Simulation summary

PBEsol predicts that Ge2 Hf1 Ti1 (R-3m) has a DOS near E_F (about ±0.2 eV) of 0.281 states/eV per atom, an average Fermi velocity of 3.986 10⁵ m/s, a G_VRH of 41.50 GPa, a VRH Young's modulus of 111.8 GPa, a C11 of 183.3 GPa and a C12 of 73.84 GPa.

PET-OMAD-S (machine-learned potential) predicts that Pd3MgIn2 (P-3m1) has a G_VRH of 35.23 GPa, a VRH Young's modulus of 96.22 GPa, a highest Γ-point phonon frequency of the simulation cell of 243.4 cm-1, a mixing energy relative to PdIn and PdMg in the Pm-3m structure of -48.63 meV atom⁻¹, an isotropic Poisson ratio (VRH) of 0.366 and a polycrystalline longitudinal elastic wave velocity v_l of 4.172 km s⁻¹.

r2SCAN gives Cl3 I3 In1 Na3 (P1) (remark: doubtful) a m_h* (harmonic average over directions) of 1.192 m_e.

Stillinger-Weber (force field) gives CdZn3S3Te (Cm) a G_VRH of 31.68 GPa, a VRH Young's modulus of 84.10 GPa, an isotropic Poisson ratio (VRH) of 0.328, a polycrystalline longitudinal elastic wave velocity v_l of 5.083 km s⁻¹, a v_t (polycrystal) of 2.574 km s⁻¹ and a Debye temperature from elastic constants of 301.6 K.

DSH predicts that Al1 As1 Ga2 P2 (P3m1) (+3.6% (0001) biaxial strain) has a theoretical band gap E_g of 1.69 eV.

SevenNet-0 (machine-learned potential) predicts that lanthanum diarsenide (P2_1/c) has a volume per atom of 25.3 Å³ per atom. When LaAs2 (Cc) is measured, the volume is 24.90 Å³/atom (295 K, diffraction).

HSE06 predicts that copper chromium diselenide (R3m) (under an applied pressure of 15 GPa) has a volume per atom of 16.8 Å³ per atom. Experiment gives CuCrSe2 (R3m) at ambient pressure a volume of 18.89 Å³/atom (diffraction).

r2SCAN gives Ca2Co2BSi (Immm) a length of lattice vector a of 3.898 Å, a b-axis lattice constant of 6.015 Å, a unit-cell edge length c of 9.053 Å, a ρ_calc of 3.707 g/cc, a mean NN distance of 2.166 Å and a minimum first-shell coordination distance d_min of B of 1.813 Å.

HSE06 predicts that Hf3ZrCN3 (Pmmm) has a volume per atom of 11.9 Å³ per atom.

HSE06 gives BaPbIn2N2 (Imma) an E_form of 0.14 eV atom⁻¹.

HSE06 gives Co3RuAl2 (P4mm) a DOS near E_F (about ±0.4 eV) of 0.389 states/eV per atom, a spin polarisation in the vicinity of the Fermi level of -35.33 % and a maximum local spin moment of 2.120 μB.

PBEsol predicts that Mo2 Ru1 W3 (P4/mmm) has a bulk modulus B of 306 GPa.

PET-OMat-S (machine-learned potential) predicts that C1 N4 Nb4 W1 (P-6m2) has a C44 of 168.5 GPa, an isotropic Poisson ratio (VRH) of 0.247, a polycrystalline longitudinal elastic wave velocity v_l of 7.748 km s⁻¹, a v_t (polycrystal) of 4.490 km s⁻¹ and a Debye temperature from elastic constants of 665.4 K.

PET-MAD-S 1.6 (machine-learned potential) predicts that Cd1 Hg2 Mg1 Te4 (Pm) has a volume per atom of 35.0 Å³ per atom.

HSE06+D3(BJ) predicts that Hf2 S3 Se1 (C2/m) (remark: doubtful) has an electron effective mass m* of 0.39 m_e.

PET-MAD-S 1.6+D3(BJ) (machine-learned potential) gives Al1 F6 K1 Sn1 (P1) (remark: doubtful; without LO-TO splitting) a highest optical phonon frequency at Γ of 643 cm-1.